Calculated properties

Q: What does HSE06+BSE give for tetragonal Ba2SiO4 in I4/mmm, tetragonal?
A: The refractive index n at 589 nm with electron-hole interaction is 2.047.
Measurements on Ba2SiO4 (Pnma) find a refractive index of 1.81 (at 589 nm, least principal value, immersion).

Q: What does DFT (PBEsol) give for tetragonal BeZnS2 in P-4m2, tetragonal?
A: The electron band mass is 0.41 m_e.

Q: What does DFT (r2SCAN) give for monoclinic Cs2GaScO4 in P2/m, monoclinic?
A: The volume is 15.4 Å^3/atom.

Q: What does DFT (PBEsol) give for rhombohedral ordered CdS0.4Se0.6 in R3m, rhombohedral (-1% biaxial strain in the (0001) plane)?
A: The strain energy per atom is 1.523 meV/atom and the ⟨σ∥⟩ (tension positive) is -0.918 GPa.

Task: estimate the HISS result for InTaO4 in Cmmm (+3% shear strain between [010] and [100]).
Answer: calculated VBM–CBM gap 4.99 eV

Task: estimate the DFT (PBEsol) result for rhombohedral ordered Hg0.75Zn0.25Se in R3m, rhombohedral (-1% biaxial strain in the (11-20) plane).
Answer: volume 26.9 Å^3/atom

Q: What does DFT (r2SCAN) give for rhombohedral Y2IrNi3 in R-3m, rhombohedral (on the lattice of Sc2IrNi3)?
A: The electrical resistivity at 300 K is 28.7 μΩ·cm.

Task: estimate the DFT (PBEsol) result for trigonal Ni3Ga2Zn in P-3m1, trigonal.
Answer: elastic stiffness c33 315.8 GPa, elastic stiffness c44 41.64 GPa, ħω_p (directional average) 6.927 eV, bare in-plane plasma frequency ωp,ab 6.968 eV, c-axis Drude plasma frequency 6.844 eV and ρ × λ (directional average) 6.978 10⁻¹⁶ Ω m²